Compound; Symmetry; Case; measured; Method; Theoretical direct band gap [eV]
trigonal Se; No. 154; -; smallest direct gap 1.95 eV (at an unstated temperature); PBE+D3; 0.659
wurtzite AlSb; -; -2.25% uniaxial strain along [0001], other dimensions held; unstrained AlSb (zincblende, F-43m): smallest direct gap 2.32 eV (77 K, optical); HSE06@PBE; 1.451
HfSi3O8; No. 160; -; -; HSE06@PBE; 6.107
2H-SiC; -; started as wurtzite; SiC (cubic, F-43m): smallest direct gap 6.0 eV (300 K); HSE06@PBE; 5.081
Ca2SbCl; No. 156; -; -; DFT-r2SCAN; 1.725
Sr2TiSnO6; No. 83; -1.5% biaxial strain in the (110) plane; -; DFT-PBE; 3.137
CaPbTi2O6; Pmm2; -1.5% uniaxial strain along [010]; -; DFT (LDA); 2.778
Mg2HfZrO6; P4/mmm; -; -; DFT-HSE06; 2.477
AlPS4; No. 112; -; -; GW (G₀W₀@PBE); 4.455
ordered Mg0.5Zn0.5O; No. 156; -; Mg0.5Zn0.5O (alloy, P63mc): band gap 4.5 eV (film); GW (G₀W₀@PBE); 3.243
rock-salt TlI; -; -; TlI (Cmcm): band gap 2.8 eV; DFT-PBEsol; 1.718
cubic CsGeI3; Pm-3m; -; CsGeI3 (R3m): band gap 1.6 eV; DFT-HSE06; 0.566
ordered Na0.5Li0.5Cl; No. 166; -; -; LAK; 6.738
WS2; No. 194; +2.4% uniaxial strain along [11-20]; unstrained WS2 (P63/mmc): smallest direct gap 1.98 eV (300 K, A exciton transition energy, exciton binding not added); DFT (LDA); 1.683
cubic double perovskite Sr2ZnWO6; -; -; -; DFT-PBEsol; 3.090
WS3; No. 130; -; -; DFT-r2SCAN; 1.106
BaMgSe2O7; No. 40; -; -; DFT-PBE; 0.377
ordered InAl0.5Ga0.5O3; No. 146; +2% biaxial strain in the (0001) plane, other dimensions held; -; HSE06@PBE; 3.464
ordered Li4Sr0.5Ca0.5B2O6; No. 10; +4.5% shear strain between [001] and [010]; -; DFT-PBE; 4.592
MgZnSiO4; No. 74; -2.4% uniaxial strain along [010]; -; DFT-r2SCAN; 4.137
Sr2Pb2O3S; No. 42; -; -; HSE06@PBE; 1.278
ordered W0.75Mo0.25O3; No. 107; +1.6% uniaxial strain along [001], other dimensions held; -; DFT-r2SCAN; 0.677
In3Al3AsSb5; No. 25; -; -; HSE06@PBE; 0.930
Zn2SeTe; P-4m2; -; ZnSe0.5Te0.5 (alloy, F-43m): band gap 2.12 eV; GW (G₀W₀@PBE); 1.611
Sc3YIn2N6; No. 12; -; -; DFT-PBEsol; 0.607
Sr2GaTaN4; No. 99; -; -; HSE06@PBE; 2.501
LiZnN; No. 216; -; band gap 1.98 eV (photoacoustic spectroscopy); TASK; 1.464
A-type Y2O3; No. 164; +1% biaxial strain in the (11-20) plane; unstrained Y2O3 (cubic, Ia-3): band gap 5.6 eV; DFT-PBEsol; 4.433
ordered Ge0.25Si0.75O2; No. 5; -; -; PBE+rVV10L+U; 4.548
ordered MoS0.5SeTe0.5; No. 6; -1% uniaxial strain along [010]; -; rev-vdW-DF2; 0.916
ordered Si0.5Ge0.5; No. 119; -; -; GW (G₀W₀@PBE); 1.046
CaCdAsCl; P-6m2; -; -; PBEsol0; 1.374